Crystal & Space group & System & Theory & Remark & Result & experimental value \\
\hline
Pt$_{4}$Ge$_{3}$SiTe$_{4}$ & R3, no. 146 & - & r2SCAN+rVV10 & - & bulk modulus 129 GPa & - \\
LuS2 & Pnma & - & vdW-DF3-opt2 & - & volume 18.8 Å³ per atom & - \\
Zn3Si2As6H4 & Fdd2 & - & r2SCANh & - & calculated band gap 2.31 eV & - \\
SrI$_{2}$·6H$_{2}$O(10$\bar{1}$1) surface & P321, no. 150 & - & r2SCAN+rVV10 & - & surface energy 0.24 J/m² & - \\
1T'''-MoS$_{2}$ & - & - & HSE06 & - & calculated band gap 0.98 eV & - \\
ScNb$_{3}$O$_{6}$ (scandium niobium oxide) & P$\bar{6}$2m, no. 189 & - & HSE06, of the electrons alone, at long wavelengths & - & birefringence 1.183; refractive index 2.950 & - \\
Cs$_{2}$Sn$_{2}$O$_{3}$ (cesium tin oxide) & I2$_{1}$3, no. 199 & wavelength: 355, thickness: 2000, diameter: 50, bias: 3, gap: HSE06, bands: semilocal & a photodiode's simulation (drift-diffusion, with HSE06's gap and AMSET on r2SCAN's bands) & - & photodiode bandwidth 2.74 GHz; quantum efficiency at 355 nm 100 %; bandwidth-efficiency product 2.74 GHz; saturation current density 103.8 A/cm² & - \\
FrPbAt$_{3}$(01$\bar{1}$5) surface & R$\bar{3}$c, no. 167 & - & r2SCAN+rVV10 & - & surface energy 0.22 J/m² & - \\
ScGa$_{2}$ intermetallic & Imma, no. 74 & - & r2SCAN & - & bulk modulus 90 GPa & - \\
Sr$_{2}$C$_{3}$ (strontium carbide) & I$\bar{4}$3d, no. 220 & - & PBEsol & - & density 4.01 g/cm³; energy above competing phases 126 meV/atom; states at Fermi level 0.27 per eV per atom & - \\
GaGe$_{4}$As & P3m1, no. 156 & - & r2SCAN & - & magnetic moment 0.00 μB per atom & - \\
Ti$_{3}$Al$_{2}$O (titanium aluminum oxide) & P4$_{1}$32, no. 213 & spin-orbit: if heavy & r2SCAN & - & resistivity at 300 K of a square wire 8 nm wide in r2SCAN, with any correction for spin-orbit coupling 156.1 μΩ cm & - \\
Sr$_{3}$Mg$_{2}$CdZn$_{3}$Sb$_{6}$ & P31m, no. 157 & - & r2SCAN & - & volume 28.9 Å³ per atom & - \\
Sm$_{12}$Ni$_{27}$Sb$_{20}$ (samarium nickel antimonide) & P$\bar{6}$, no. 174 & - & r2SCAN+rVV10 & - & lowest plasma frequency of any direction 1.11 eV; highest plasma frequency 3.12 eV; plasma frequency along a 1.11 eV; plasma frequency along b 1.11 eV; plasma frequency along c 3.12 eV; root-mean-square Fermi velocity 2.30 10⁵ m/s & - \\
HgCd$_{3}$Te$_{4}$ (mercury cadmium telluride) & P$\bar{4}$3m, no. 215 & (110)-oriented surface & r2SCAN+rVV10 & - & surface energy 0.34 J/m² & - \\
CdZn5Se3S3 & P1 & - & HSE06, with r2SCAN's spin-orbit correction & - & calculated band gap in the photodiode 2.45 eV & - \\
RbNbS$_{2}$ (rubidium niobium sulfide) & P6$_{3}$/mmc, no. 194 & wavelength: 850, thickness: 1500, diameter: 20, bias: 2, gap: HSE06, bands: hse06 & a photodiode's simulation (drift-diffusion, with HSE06's gap and carriers and r2SCAN+rVV10's spectrum) & for evenly absorbed light, since the calculation absorbs none & photodiode bandwidth 5.16 GHz; saturation current density 862.1 A/cm² & - \\
ScIn(PO$_{4}$)$_{2}$ & I$\bar{4}$m2, no. 119 & - & HSE06 & - & volume 10.8 Å³ per atom & - \\
Li$_{2}$Ni$_{5}$TiO$_{8}$ (lithium nickel titanium oxide) & Immm, no. 71 & - & r2SCAN & - & density 5.62 g/cm³; energy above competing phases 20 meV/atom; cohesive energy 5.15 eV/atom & - \\
grumiplucite (Bi2HgS4) & C2/m & - & r2SCAN+D4 & - & volume 25.6 Å³ per atom & volume 25.32 Å³/atom (diffraction) \\
Pd$_{6}$ZrO$_{8}$ (palladium zirconium oxide) & Fm$\bar{3}$m, no. 225 & temperature: 300 & r2SCAN & - & lattice thermal conductivity along c at 300 K by the Boltzmann equation in r2SCAN 18.83 W/(m K); rise in the lattice thermal conductivity in r2SCAN at 300 K with one isotope of each element 6.5 % & - \\
In$_{4}$AsP$_{3}$(104) surface & I$\bar{4}$2m, no. 121 & - & r2SCAN+rVV10 & - & ionization energy 5.33 eV & - \\
Cu$_{2}$BeSiSe$_{4}$ & I$\bar{4}$2m, no. 121 & - & r2SCAN & - & rise of the highest Raman-active line for 1% of linear compression 19.1 cm⁻¹ & - \\
NbGe (niobium germanide) & Pnma, no. 62 & - & PBEsol & - & magnetic moment 0.00 μB per atom & - \\
alpha-V$_{2}$O$_{5}$ & Pmmn, no. 59 & wavelength: 248, thickness: 2000, diameter: 80, bias: 5, gap: HSE06, bands: semilocal & HSE06, without spin-orbit coupling & - & calculated band gap in the photodiode 3.26 eV & - \\
Y$_{3}$N$_{2}$F$_{2}$ & R$\bar{3}$m, no. 166 & - & r2SCAN+D4 & - & density 5.61 g/cm³; energy above competing phases 35 meV/atom; states at Fermi level 0.15 per eV per atom & - \\
BaLaNbVO6 & I-4 & - & r2SCAN & - & largest atomic moment 1.89 μB; magnetisation 0.00 T; lead of parallel spins over the best other order -70 meV per magnetic atom & - \\
Zr2Te3 & R-3 & - & G0W0@r2SCAN & - & lifetime of electrons at 2 eV by G0W0 2.7 fs; inelastic mean free path of electrons at 2 eV by G0W0 0.5 nm; inelastic mean free path of electrons at 5 eV by G0W0 0.9 nm; lifetime of holes at 2 eV by G0W0 9.0 fs; inelastic mean free path of holes at 2 eV by G0W0 3.4 nm & - \\
GeS$_{2}$ & I$\bar{4}$2d, no. 122 & temperature: 300 & HSE06 & - & lattice thermal conductivity in its best direction at 300 K by the Boltzmann equation in HSE06 8.95 W/(m K); mean lattice thermal conductivity with one isotope of each element at 300 K by the Boltzmann equation in HSE06 8.00 W/(m K); share of the heat-carrying phonons' scattering that is by four-phonon collisions at 300 K by the Boltzmann equation in HSE06 17.7 %; free path beyond which half of the heat is carried at 300 K by the Boltzmann equation in HSE06 40.4 nm; lattice thermal conductivity along a at 300 K by the Boltzmann equation in HSE06 7.20 W/(m K); lattice thermal conductivity along b at 300 K by the Boltzmann equation in HSE06 7.20 W/(m K) & - \\
Mg$_{2}$Ni$_{4}$SnSb (magnesium nickel tin antimonide) & P4/mmm, no. 123 & - & PBEsol & - & bulk modulus 130 GPa & - \\
ZnBe3Te4 & I-43m & - & r2SCAN & - & bulk modulus 57 GPa & - \\
InGaHf3N3SeBr & P-3 & wavelength: 633, thickness: 10 & r2SCAN+rVV10 & - & contrast of the reflectance between polarisations at 633 nm 42 points & - \\